[DFT-LDA] zinc-blende Sn0.5Ge0.5, -2.25% biaxial strain in the (110) plane: atomic volume = 27 Å³ per atom
[MACE-MPA-0+D3(BJ) (machine-learned potential)] AsSBr (P21/m): atomic volume = 26 Å³ per atom
[GGA-PBEsol] BaCa3BiTe2Br (Immm): atomic volume = 34 Å³ per atom
[optB88-vdW] In4PAs2Sb (P-4m2): atomic volume = 30 Å³ per atom
[rigid-ion Morse (force field)] ZnSiO3 ilmenite, -0.75% uniaxial strain along [1-100]: atomic volume = 9 Å³ per atom; vs experiment: unstrained ZnSiO3 (C2/c): volume 11.05 Å³/atom (diffraction)
[r²SCAN] BaSrHgP2 (Cmc21): atomic volume = 29 Å³ per atom
[PET-OMat-S (machine-learned potential)] Ta2WNbC2 (Pm): atomic volume = 14 Å³ per atom
[PET-MAD-S 1.6 (machine-learned potential)] CdAs2 (I4122), -2% biaxial strain in the (001) plane: atomic volume = 25 Å³ per atom
[r2SCAN+SOC] BaMgAl (I4/mmm): atomic volume = 32 Å³ per atom
[GGA-PBEsol] ordered Mg0.75Hg0.25Se (P-43m), +2.4% biaxial strain in the (111) plane: atomic volume = 28 Å³ per atom
[PET-OMAD-S (machine-learned potential)] CuLaO2 (R-3m) (remark: doubtful: it relaxed to a cell whose proportions differ from the given one's by over 8%): atomic volume = 13 Å³ per atom
[r²SCAN] Y2OS2 (Ibam): atomic volume = 19 Å³ per atom; vs experiment: Y2OS2 (P21/c): volume 19.20 Å³/atom (293 K, diffraction)
[PET-OMAD-S (machine-learned potential)] ordered HgSe0.375Te0.625 (P3m1): atomic volume = 32 Å³ per atom
[r²SCAN] PbTi2SnO6 (Amm2): atomic volume = 13 Å³ per atom
[PET-MAD-S 1.6 (machine-learned potential)] Ra2ZnTeO6 (Fm-3m): atomic volume = 14 Å³ per atom
[HSE] Ag2Cu2TiS4 (I-42m): atomic volume = 20 Å³ per atom
[r²SCAN] ordered Cd0.8Hg0.2Se (R3m), at 2 GPa: atomic volume = 28 Å³ per atom
[DFT-LDA] ordered Si0.5Ge0.5 (P-6m2), at 6 GPa: atomic volume = 20 Å³ per atom
[r2SCAN+rVV10] Y2AuO2 (I4/mmm): atomic volume = 18 Å³ per atom
[r2SCAN+SOC] Ta4VN5 (P-6m2): atomic volume = 10 Å³ per atom
[r²SCAN] AgCu2SbTe4 (I-42m), +0.75% biaxial strain in the (110) plane: atomic volume = 30 Å³ per atom
[r²SCAN] MgScAlO4 (Imma): atomic volume = 11 Å³ per atom
[r²SCAN] PdNi4 (I4/m): atomic volume = 11 Å³ per atom
[HISS] NaInZrF6 (P312): atomic volume = 19 Å³ per atom